Calculated properties

* kesterite-type CZTSe, +1% biaxial strain in the (001) plane: r²SCAN atomic volume 23.3 Å3/atom; vs measured: unstrained Cu2ZnSnSe4 (I-42m): volume = 22.93 Å³/atom (diffraction)
* GaLiSSe (No. 24), -3% biaxial strain in the (010) plane, other dimensions held: HSE average nearest-neighbor distance 2.326 Å, maximum distance from Ga to its first-shell neighbors 2.380 Å
* Ca4Ru3IrGa2Si2 (Fmm2): r2SCAN+rVV10 (remark: doubtful: it includes the strain energy of another functional's geometry) energy of mixing ΔE$_{mix}$ (reference states: Ca$_2$Ir$_2$GaSi and Ca$_2$Ru$_2$GaSi, both in space group P4mm) -11.91 meV atom⁻¹
* intermetallic LaY$_2$Ga (No. 123): r²SCAN atomic volume 29.2 Å3/atom
* intermetallic TiPt$_2$Ni (No. 123), on the lattice of ZrPt2Ni: r²SCAN (remark: without LO-TO splitting) highest phonon wavenumber at q = 0 (without LO–TO splitting) 163 cm⁻¹
* ordered CsSnBrCl$_{1.5}$I$_{0.5}$ (No. 38): GGA-PBEsol conduction-band effective mass 0.14 mₑ
* YNiAl5 (P4/mmm): MACE-MPA-0 (machine-learned potential) E$_{form}$ -0.46 eV per atom
* Ca$_2$WSe$_5$ (calcium tungsten selenide) (No. 5): r²SCAN ρ 4.552 g/cm^3, average nearest-neighbor distance 2.530 Å, lattice constant a 12.51 Å, unit-cell parameter b 5.913 Å, unit cell dimension c 8.146 Å, lattice angle β of the conventional cell 127.1 deg
* Ti$_6$Ga$_2$C (titanium gallium carbide) (No. 123): WC DOS within ~0.2 eV of E$_F$ 1.037 states/eV per atom
* LaCuSi (lanthanum copper silicide) (No. 194): HISS DOS within ~0.2 eV of E$_F$ 0.139 states/eV per atom
* Mo7Ir (Pm-3): PET-MAD-S 1.6 (machine-learned potential) G$_{Hill}$ 98.76 GPa, Young's modulus (Voigt–Reuss–Hill average) 257.0 GPa, elastic stiffness constant C$_{11}$ 418.7 GPa, elastic stiffness constant C$_{12}$ 113.7 GPa, elastic stiffness constant C$_{44}$ 73.30 GPa, Hill-averaged Poisson ratio 0.301
* HgCd$_5$Se$_4$Te$_2$ (No. 156): SCAN0 calculated E$_g$^dir 1.282 eV
* ordered Mg$_{0.25}$Cd$_{0.25}$Hg$_{0.25}$Zn$_{0.25}$O (No. 8): r²SCAN ρ 6.879 g/cm^3, average nearest-neighbor distance 2.025 Å, lattice constant a 11.20 Å, unit-cell parameter b 3.357 Å, unit cell dimension c 6.072 Å, lattice angle β of the conventional cell 99.27 deg
* intermetallic HfWAu$_8$ (No. 65): DFT-LDA calculated energy band gap 0.00 eV
* YPd (Cmcm), -1.2% uniaxial strain along [010]: OFR2 DOS within ~0.2 eV of E$_F$ 0.665 states/eV per atom, average electron speed at the Fermi level 4.770 10⁵ m/s, strain energy per atom 0.660 meV atom⁻¹, stress along the uniaxial loading direction (positive for tension) -1.129 GPa
* ordered Sr$_{0.5}$Ca$_{1.5}$Ag$_3$Ge (No. 160): GGA-PBEsol (remark: doubtful: it relaxed to a cell whose proportions differ from the given one's by over 8%) atomic volume 21.2 Å3/atom
* ZrTi$_2$O (zirconium titanium oxide) (No. 74): DFT-LDA (remark: doubtful: the cells may differ in a second way, such as a distortion that only some of them made, so their differences needn't come from the stated change) atomic volume 14.1 Å3/atom; vs measured: ZrTi2O (Cmmm): volume = 15.04 Å³/atom (diffraction)
* ordered BeZn$_{1.5}$Cd$_{0.5}$Te$_3$ (No. 1): HSE conduction-band effective mass 0.17 mₑ
* cubic perovskite cesium magnesium chloride (No. 221): r²SCAN static dielectric constant κ 8.2
* V$_2$CGe MAX phase, at 3 GPa: GGA-PBEsol DOS within ~0.2 eV of E$_F$ 0.651 states/eV per atom
* ordered Hg$_{0.2}$Mg$_{0.8}$S$_{0.2}$Te$_{0.8}$ (No. 160): SOGGA calculated energy band gap 0.59 eV
* BiTeCl (bismuth tellurochloride) (No. 186): PBE0@PBE calculated energy band gap 2.36 eV; vs measured: band gap = 0.7 eV (polar hexagonal layered, optical spectroscopy)
* Ba$_3$P$_2$O$_2$Se$_6$ (No. 164): r²SCAN (remark: without LO-TO splitting) highest phonon wavenumber at q = 0 (without LO–TO splitting) 1082 cm⁻¹
* InBN$_2$ (No. 115): r²SCAN conduction-band effective mass 0.18 mₑ
* BaIrRhO$_6$ (barium iridium rhodium oxide) (No. 149), -1% uniaxial strain along [0001]: SevenNet-0 (machine-learned potential) lowest q = 0 optical phonon frequency ν$_{opt}$ (minus sign if imaginary) 83.19 cm⁻¹
* Al$_4$Ga$_2$N$_5$P (No. 156), +1.5% biaxial strain in the (11-20) plane: HSE DOS within ~0.4 eV of E$_F$ 0.033 states/eV per atom, strain energy per atom 5.587 meV atom⁻¹, average in-plane normal stress (+ tensile, − compressive) 5.084 GPa
* B20 ruthenium monosilicide, +2.25% biaxial strain in the (001) plane: GGA-PBEsol atomic volume 13.2 Å3/atom
* SnSe2 (I4/mmm): HSE (remark: doubtful) DOS within ~0.2 eV of E$_F$ 0.480 states/eV per atom
* CuAl2AsSe2 (I-4m2): r²SCAN hole effective mass (harmonic mean over directions) 0.449 mₑ
* Be$_2$PdO$_4$ (beryllium palladium oxide) (No. 65): DFT-LDA lowest q = 0 optical phonon frequency ν$_{opt}$ (minus sign if imaginary) -373.3 cm⁻¹, mean electronic dielectric constant ε$_∞$ 5.800, isotropically averaged refractive index n(λ → ∞) 2.408
* Al$_3$Mo$_3$NbTa$_2$Ti$_3$ (No. 35): GGA-PBEsol atomic volume 16.0 Å3/atom
* C49 zirconium disilicide: r²SCAN atomic volume 16.7 Å3/atom; vs measured: volume = 16.79 Å³/atom (diffraction)